First-principles data

Within PBEsol, BeSe₂Zn in R3m, No. 160 is found to have a mean atomic volume of 19.6 Å³/atom.
PdS₂Ta in R3̄m, No. 166 was studied in PET-OMat-S (machine-learned potential), where its mean atomic volume equals 18.1 Å³/atom.
HgO₆Pb₂Zn₃ in P3m1, No. 156 was studied in LDA, where its mean atomic volume equals 14.7 Å³/atom.
Na2SbO3F in I4mm was studied in PBEsol, where its mean atomic volume equals 13.2 Å³/atom.
Ru2CoAl3 in P4/mmm was studied in HSE12, where its mean atomic volume equals 12.5 Å³/atom.
MnPtRhSc in F4̄3m, No. 216 was studied in PBEsol, where its mean atomic volume equals 15.3 Å³/atom.
Within r2SCAN+SOC, MoNb₃Ti₄ in P4/mmm, No. 123 is found to have a mean atomic volume of 17.0 Å³/atom.
1T-platinum(IV) sulfide in P3̄m1, No. 164 was studied in rVV10, where its mean atomic volume equals 19.1 Å³/atom. Experiment gives it a volume of 18.26 Å³/atom (diffraction).
Within MACE-MPA-0 (machine-learned potential), Pt3Mg2Cu in P-3m1 is found to have a mean atomic volume of 15.5 Å³/atom.
C₄Sn₃Ti in P3m1, No. 156 was studied in LDA, where its mean atomic volume equals 14.9 Å³/atom.
Within PET-OMat-S+D3(BJ) (machine-learned potential), silicon ditelluride in Ibam, No. 72 is found to have a mean atomic volume of 32.5 Å³/atom.
Within rigid-ion Morse (force field), O₈SiSn₃ in P3, No. 143 is found to have a mean atomic volume of 24.6 Å³/atom.
nickel monosilicide in P6₃/mmc, No. 194 was studied in PBEsol, where its mean atomic volume equals 14.9 Å³/atom. In the lab, NiSi (Pnma) shows a volume of 12.10 Å³/atom (diffraction).
Within r2SCAN-L, Ca₂CdS₂Se₂Zn in C2, No. 5 is found to have a mean atomic volume of 28.1 Å³/atom.
Ba₂IrO₄ in I4/mmm, No. 139 ([110] axis strained uniaxially by -0.5%) was studied in HSE06, where its mean atomic volume equals 15.1 Å³/atom.
Within r2SCAN, Cd2MgZnS2Se2 in Pm is found to have a mean atomic volume of 24.8 Å³/atom.
GeSi4C5 in I-4 was studied in PET-OMAD-S+D3(BJ) (machine-learned potential), where its mean atomic volume equals 10.4 Å³/atom.
In2Al2PAs3 in P-4m2 was studied in LAK, where its mean atomic volume equals 25.8 Å³/atom.
Al₂As₂In₃P₃ in Imm2, No. 44 was studied in LDA, where its mean atomic volume equals 23.8 Å³/atom.
MgNNa in Ama2, No. 40 was studied in PET-MAD-S 1.6 (machine-learned potential), where its mean atomic volume equals 17.1 Å³/atom.
Within HSE06, CoCuNi in Imm2, No. 44 (remark: doubtful: it relaxed to a cell whose proportions differ from the given one's by over 8%) is found to have a mean atomic volume of 11.9 Å³/atom.
W2Rh2CuAl3 in P4mm was studied in rMS-RPBEl, where its mean atomic volume equals 14.4 Å³/atom.
Within PBEsol, RhTi₂ in I4/mmm, No. 139 (under biaxial strain of -1.2% in the (001) plane) is found to have a mean atomic volume of 14.7 Å³/atom.
Co₂Dy₂Mg in Immm, No. 71 (at 1.5 GPa) was studied in PET-OMat-S (machine-learned potential), where its mean atomic volume equals 19.2 Å³/atom.
Within HSE12, Ga₄InP₂Sb₃ in R3m, No. 160 is found to have a mean atomic volume of 26.3 Å³/atom.
ZrSnGe2O8 in Imm2 was studied in r2SCAN, where its mean atomic volume equals 10.9 Å³/atom.
zinc telluride (under biaxial strain of +1.5% in the (111) plane) was studied in Stillinger-Weber (force field), where its mean atomic volume equals 28.9 Å³/atom. Experimentally, unstrained ZnTe (F-43m) has a volume of 28.08 Å³/atom (diffraction).
Within PBEsol, CaO₂Zn in P4̄m2, No. 115 is found to have a mean atomic volume of 12.9 Å³/atom.
Ir₅Pt in P4/mmm, No. 123 was studied in SevenNet-l3i5 (machine-learned potential), where its mean atomic volume equals 14.8 Å³/atom.
Cs₂Te₅ in C2/m, No. 12 was studied in r2SCAN, where its mean atomic volume equals 43.7 Å³/atom.
CdTe in P42/mnm was studied in r2SCANh, where its mean atomic volume equals 36.9 Å³/atom. In the lab, CdTe (F-43m) shows a volume of 34.01 Å³/atom (diffraction).
Within MACE-MPA-0 (machine-learned potential), AlGaRu in Cmcm, No. 63 is found to have a mean atomic volume of 14.1 Å³/atom.